First-principles data

Cd3SSeTe (Imm2, orthorhombic) / DFT-PBEsol / density 5.515 g/cc / mean NN distance 2.624 angstrom / length of lattice vector a 4.355 angstrom / unit-cell parameter b 4.356 angstrom / lattice parameter c 18.28 angstrom / average Cd-site bond length (4 nearest neighbors) 2.661 angstrom
RuMn3Ag2 (Pm, monoclinic) / DFT-PBEsol / density 9.286 g/cc / mean NN distance 2.616 angstrom / length of lattice vector a 4.584 angstrom / unit-cell parameter b 4.497 angstrom / lattice parameter c 4.763 angstrom / β (conventional cell) 118.7 deg
Sc2GaAl3 (R-3m) / DFT-r2SCAN / density 3.764 g/cc / mean NN distance 2.807 angstrom / length of lattice vector a 5.319 angstrom / lattice parameter c 13.00 angstrom / average Sc-site bond length (16 nearest neighbors) 3.150 angstrom
Ru2Sb3 (R-3c, rhombohedral) / DFT-PBEsol / density 8.880 g/cc / mean NN distance 2.591 angstrom / length of lattice vector a 6.605 angstrom / lattice parameter c 16.85 angstrom / average Ru-site bond length (7 nearest neighbors) 2.648 angstrom
BaPb4S5 (Immm, orthorhombic) / DFT-HSE06 / density 6.737 g/cc / mean NN distance 2.970 angstrom / length of lattice vector a 4.271 angstrom / unit-cell parameter b 6.059 angstrom / lattice parameter c 21.46 angstrom / average S-site bond length (6 nearest neighbors) 3.029 angstrom
Ti3Co2NiSi3 (Amm2, orthorhombic) / DFT-r2SCAN / density 5.831 g/cc / mean NN distance 2.399 angstrom / length of lattice vector a 3.694 angstrom / unit-cell parameter b 10.35 angstrom / lattice parameter c 6.024 angstrom / average Ni-site bond length (12 nearest neighbors) 2.629 angstrom
RbK4CuAs2 (R-3m, rhombohedral) / DFT-HSE06 / density 2.958 g/cc / mean NN distance 3.028 angstrom / length of lattice vector a 5.736 angstrom / lattice parameter c 26.91 angstrom / mean radius of the first coordination shell around the arsenic site 2.331 angstrom
Ti5Pb (Cmmm, orthorhombic) / DFT-r2SCAN / density 6.786 g/cc / mean NN distance 2.852 angstrom / length of lattice vector a 4.097 angstrom / unit-cell parameter b 13.23 angstrom / lattice parameter c 4.033 angstrom / average Pb-site bond length (12 nearest neighbors) 3.008 angstrom
Nb5Sn3C (P63/mcm, hexagonal) / DFT-r2SCAN / density 8.677 g/cc / mean NN distance 2.562 angstrom / length of lattice vector a 8.089 angstrom / lattice parameter c 5.624 angstrom / average Sn-site bond length (11 nearest neighbors) 2.989 angstrom
Co4Ga3Sn (P4/mmm, tetragonal) / DFT-PBEsol / density 9.510 g/cc / mean NN distance 2.493 angstrom / length of lattice vector a 2.860 angstrom / lattice parameter c 12.03 angstrom / average Sn-site bond length (8 nearest neighbors) 2.681 angstrom
HfTa5Si4 (P4/m, tetragonal) / DFT-r2SCAN / density 12.46 g/cc / mean NN distance 2.544 angstrom / length of lattice vector a 6.759 angstrom / lattice parameter c 3.487 angstrom / average Hf-site bond length (4 nearest neighbors) 2.676 angstrom
C2Br3N (P21/c, monoclinic), at 1.5 gigapascals / r²SCAN+D3(BJ) / density 3.609 g/cc / mean NN distance 1.598 angstrom / mean radius of the first coordination shell around the bromine site 1.946 angstrom
ZrPtGe (Pnma, orthorhombic) / DFT-r2SCAN / density 11.60 g/cc / mean NN distance 2.618 angstrom / length of lattice vector a 6.695 angstrom / unit-cell parameter b 3.988 angstrom / lattice parameter c 7.698 angstrom / average Zr-site bond length (13 nearest neighbors) 3.044 angstrom; vs experiment: a = 6.658, b = 3.975, c = 7.665 Å (powder XRD, on the paper's own axes)
Mg2Cu4SiGeS6Se2 (Cm, monoclinic), at 20 gigapascals / DFT-r2SCAN / density 4.906 g/cc / mean NN distance 2.153 angstrom / shortest bond length from Mg to its first coordination sphere 2.305 angstrom / d_max from Mg to its first coordination shell 2.468 angstrom / change in cell volume -18.89 %
Pt4Ni3PdAu4In4 (I4mm, tetragonal) / DFT-r2SCAN / density 14.99 g/cc / mean NN distance 2.700 angstrom / length of lattice vector a 6.041 angstrom / lattice parameter c 14.02 angstrom / average In-site bond length (12 nearest neighbors) 2.840 angstrom
In2Ga3P5 (Cm, monoclinic) / DFT-HSE06 / density 4.415 g/cc / mean NN distance 2.401 angstrom / length of lattice vector a 13.18 angstrom / unit-cell parameter b 3.974 angstrom / lattice parameter c 9.771 angstrom / β (conventional cell) 119.2 deg
CoZr4N5 (I4/m, tetragonal), antiferromagnetic order between adjacent (110) planes / DFT-r2SCAN / density 7.019 g/cc / mean NN distance 2.233 angstrom
Al7PAs2Sb4 (R3m) / DFT-r2SCAN / density 3.875 g/cc / mean NN distance 2.525 angstrom / length of lattice vector a 4.199 angstrom / lattice parameter c 72.14 angstrom / average Al-site bond length (4 nearest neighbors) 2.575 angstrom
Au3NbS2Se2 (Cmm2, orthorhombic) / DFT-PBEsol / density 7.288 g/cc / mean NN distance 2.433 angstrom / lattice parameter c 5.911 angstrom / average Au-site bond length (4 nearest neighbors) 2.522 angstrom
A-type Lu2O3 / DFT-PBEsol / density 10.51 g/cc / mean NN distance 2.215 angstrom / length of lattice vector a 3.563 angstrom / lattice parameter c 5.718 angstrom / average Lu-site bond length (7 nearest neighbors) 2.315 angstrom; vs experiment: Lu2O3 (cubic, Ia-3): density = 9.42 g/cm³ (293 K)
Ti6AlGaN2 (Amm2, orthorhombic) / DFT-r2SCAN / density 4.987 g/cc / mean NN distance 2.207 angstrom / length of lattice vector a 8.339 angstrom / unit-cell parameter b 3.082 angstrom / lattice parameter c 10.67 angstrom / average Ti-site bond length (2 nearest neighbors) 2.088 angstrom
Zr2TiBi (Cmcm, orthorhombic) / DFT-PBEsol / density 8.418 g/cc / mean NN distance 2.890 angstrom / length of lattice vector a 3.906 angstrom / unit-cell parameter b 20.09 angstrom / lattice parameter c 4.418 angstrom / average Zr-site bond length (12 nearest neighbors) 3.118 angstrom
VPt2S6 (R-3), spins alternating (10-11) planes / r²SCAN+rVV10 / density 6.262 g/cc / mean NN distance 2.388 angstrom
RbLiTeBr4Cl2 (C2, monoclinic) / DFT-PBEsol / density 3.353 g/cc / mean NN distance 2.685 angstrom / length of lattice vector a 6.780 angstrom / unit-cell parameter b 11.93 angstrom / lattice parameter c 7.484 angstrom / β (conventional cell) 91.97 deg
Zn2TlAlCl4 (Cm, monoclinic) / DFT-r2SCAN / density 3.822 g/cc / mean NN distance 2.409 angstrom / length of lattice vector a 5.537 angstrom / unit-cell parameter b 11.97 angstrom / lattice parameter c 6.622 angstrom / β (conventional cell) 93.77 deg
RuCo4Ag3 (Pmmm, orthorhombic) / DFT-PBEsol / density 10.36 g/cc / mean NN distance 2.601 angstrom / length of lattice vector a 3.679 angstrom / unit-cell parameter b 3.804 angstrom / lattice parameter c 7.568 angstrom / average Ag-site bond length (12 nearest neighbors) 2.667 angstrom
CsLaCdS3 (Cmcm, orthorhombic) / DFT-HSE06 / density 4.189 g/cc / mean NN distance 2.766 angstrom / length of lattice vector a 4.328 angstrom / unit-cell parameter b 15.62 angstrom / lattice parameter c 11.27 angstrom
VFe6Ni7 (P4/mmm) / DFT-PBEsol / density 8.722 g/cc / mean NN distance 2.468 angstrom / length of lattice vector a 2.468 angstrom / lattice parameter c 24.91 angstrom / average V-site bond length (12 nearest neighbors) 2.518 angstrom
Y5O (R-3m) / DFT-r2SCAN / density 4.768 g/cc / mean NN distance 2.995 angstrom / length of lattice vector a 3.557 angstrom / lattice parameter c 43.91 angstrom / average O-site bond length (6 nearest neighbors) 2.433 angstrom
Ga3AlNSb3 (Pmm2, orthorhombic) / DFT-r2SCAN / density 5.508 g/cc / mean NN distance 2.417 angstrom / length of lattice vector a 3.940 angstrom / unit-cell parameter b 4.156 angstrom / lattice parameter c 11.33 angstrom / average Sb-site bond length (4 nearest neighbors) 2.605 angstrom
CaSnO2 (Pmmn) / r²SCAN+rVV10 / density 4.353 g/cc / mean NN distance 2.069 angstrom / length of lattice vector a 3.453 angstrom / unit-cell parameter b 5.846 angstrom / lattice parameter c 7.211 angstrom / average Ca-site bond length (6 nearest neighbors) 2.376 angstrom
RuPd3Ir2Si3 (Imm2, orthorhombic) / DFT-r2SCAN / density 11.65 g/cc / mean NN distance 2.407 angstrom / length of lattice vector a 7.451 angstrom / unit-cell parameter b 10.79 angstrom / lattice parameter c 6.310 angstrom